Computed values

Compound; Space group; System; Method; Remark; Result; expt.
rutile-type ZrO2; P42/mnm; -; PBEsol; -; "density 5.356 g/cm³; mean distance to the nearest neighbour 2.098 Å; lattice constant a 4.854 Å; lattice constant c 3.243 Å; shortest distance from Zr to another atom 2.098 Å"; ZrO2 (phase not stated): density = 6.1 g/cm³ (ceramic, approximate value)
wurtzite GaAs; -; -; PET-OMAD-S (machine-learned potential); without LO-TO splitting; highest zone-center phonon 254 cm-1; GaAs (P63mc): highest zone-centre phonon = 267 cm⁻¹ (nanostructure, Raman scattering at room temperature)
ScInO3; R3c; at 9 GPa; PBEsol; -; calculated band gap 3.1 eV; -
Hf2TiO6; Immm; -; PBE; doubtful: it includes the strain energy of another functional's geometry; formation energy -3.2 eV/atom; -
HfCrTaN3; P3m1; -; LDA; -; formation energy -1.4 eV/atom; -
BaTaO3; Pm-3m; -; LDA; -; volume 13 Å³/atom; -
ordered In0.5Sc0.5N; R3m; -; r²SCAN; -; electron effective mass 0.22 m_e; -
ordered Ba0.5Sr0.5TiO3; P4/mmm; -; r2SCAN+D3(BJ); -; volume 12 Å³/atom; -
zircon-type LuVO4; -; -; PBEsol; -; hole mass (harmonic mean over directions) 5.755 m_e; -
ZnHfTa2O8; P2; -; PBE; -; volume 12 Å³/atom; -
Cr2OSe; P-4m2; spins alternating (100) planes; LDA; -; "largest spin moment on one atom 1.941 μB; energy relative to the ferromagnetic start -155.4 meV per Cr atom"; -
SrSnO2; P4mm; -; PBE+D3(BJ); -; electron effective mass 0.45 m_e; -
PbSb2O6-type CaSb2O6; P-31m; -; SevenNet-0 (machine-learned potential); -; volume 14 Å³/atom; volume = 13.27 Å³/atom (294 K, diffraction)
Ti4Mo4C5; Cm; -; LDA; doubtful: it includes the strain energy of another functional's geometry; formation energy -0.5 eV/atom; -
GeO2; C2/m; -; PBE; -; "density 5.124 g/cm³; mean distance to the nearest neighbour 1.818 Å; lattice constant a 11.33 Å; lattice constant b 3.738 Å; lattice constant c 6.644 Å; β of the conventional cell 105.5 °"; GeO2 (amorphous): density = 3.62 g/cm³
ordered ZnS0.25Se0.5Te0.25; Pmm2; +2% axial strain along [100] at fixed cross-section; PBEsol; -; electron effective mass 0.10 m_e; -